DFT results

Calculations on MnWO4 (space group P2/c) with r²SCAN yield a shear modulus of 56 GPa and a Young's modulus of 149 GPa.
With r2SCAN+U, we obtain for Ruddlesden-Popper Sr4Fe3O10 an energy of formation of -2.36 eV/atom.
With r²SCAN, we obtain for Fe2Pt3 (space group Fdd2) a largest atomic moment of 3.36 μB, a magnetisation of 1.24 T, a size of the spin polarisation at Fermi level of 51 % and a lead of parallel spins over the best other order of 47 meV per magnetic atom.
Calculations on Pd4Al3Ge (space group R3) with r2SCAN, quasi-harmonic to first order yield a mean linear thermal expansion at 300 K by r2SCAN of 12.1 10⁻⁶/K, a mean linear thermal expansion from 300 to 1000 K by r2SCAN of 12.7 10⁻⁶/K, a mean Grüneisen parameter at 300 K by r2SCAN of 2.16 and a thermal pressure coefficient at 300 K by r2SCAN of 5.70 MPa/K.
Calculations on ScMnPt2 (space group P4/mmm) with r²SCAN yield a volume of 15.9 Å³/atom.
With r2SCAN+rVV10, we obtain for Ba2NiZn (space group P6_3/mmc) an energy of formation of -0.09 eV/atom.
With r2SCAN+U, we obtain for A-site-ordered perovskite SrCu3Sn4O12 a density of 6.88 g/cm³ and an energy above competing phases of 10 meV/atom.
With r²SCAN, we obtain for Nb3N2 (space group R-3c) a shear modulus of 130 GPa and a Young's modulus of 338 GPa.
With HSE06, with r2SCAN's spin-orbit correction, we obtain for scandium sesquiselenide (space group Fddd) a calculated band gap in the cell of 1.31 eV. When Sc2Se3 (Fddd) is measured, the band gap is 2.13 eV.
With HSE06, we obtain for InAsSe (space group Pbam) a calculated band gap of 1.41 eV.
With r²SCAN, we obtain for Ca2NI (space group P6_3/mmc) a volume of 22.8 Å³/atom.
Calculations on dicesium trisulfide (001) (space group Cmc2_1) with r²SCAN (remark: perhaps lowered by a distortion) yield a surface energy of 0.19 J/m2.
Calculations on Sr5Cu2O8 (space group I4/mmm) with r²SCAN yield a volume of 14.1 Å³/atom.
Calculations on Ag3Cu3P2S8 (011) (space group P1) with r²SCAN yield a surface energy of 0.23 J/m2.
With r²SCAN, we obtain for Ru3Al2Si4 (space group Cmcm) a volume of 14.0 Å³/atom.
With r2SCAN+rVV10, we obtain for Ba4Bi2O (001) (space group I4/mmm) a surface energy of 0.40 J/m2.
Calculations on the (010) surface of Mg5Se4S (space group Immm) with r2SCAN+rVV10 yield a surface energy of 0.53 J/m2.
With the RPA on the bulk modulus (on r2SCAN's orbitals), we obtain for TiNbC2 (space group R-3m) a bulk modulus by the RPA of 283 GPa.
With r²SCAN, we obtain for niobium diarsenide (space group C2/m) a volume of 18.2 Å³/atom. In experiments on NbAs2 (C2/m), the volume is 18.01 Å³/atom (295 K, diffraction).
Calculations on the (30-31) surface of Co3Si (space group P63/mmc) with r²SCAN yield a surface energy of 2.02 J/m2.
Calculations on MnIr8 (space group I4/mmm) with r²SCAN yield a volume of 14.1 Å³/atom.
Calculations on CoRu7 (space group P-6m2) with r²SCAN yield a shear modulus of 174.8 GPa and a Young's modulus of 442 GPa.
Calculations on Mn5ZnGa4 (space group P4/mmm) with r²SCAN yield an energy of formation of -0.20 eV/atom.
With r2SCAN+rVV10, we obtain for CaSn4Te5 (space group I4/mmm) a density of 6.00 g/cm³, an energy above competing phases of 10 meV/atom and a cohesive energy of 3.46 eV/atom.